LiGe2VO6 [P21/c] by r2SCAN+U → Neel temperature 19 K, mean field temperature 46 K, Curie Weiss temperature -43 K, magnon bandwidth 12 meV, fastest magnon speed 4.5 km/s, slowest magnon speed 2.5 km/s [experimental value: Néel temperature = 24.4 K (by nuclear magnetic resonance, on a single crystal)]
K2Sc2HfS6 [C2/m] by r²SCAN → nearest neighbours (Hf–S) 2.56 Å, nearest neighbours (Sc–S) 2.60 Å, nearest neighbours (K–S) 3.16 Å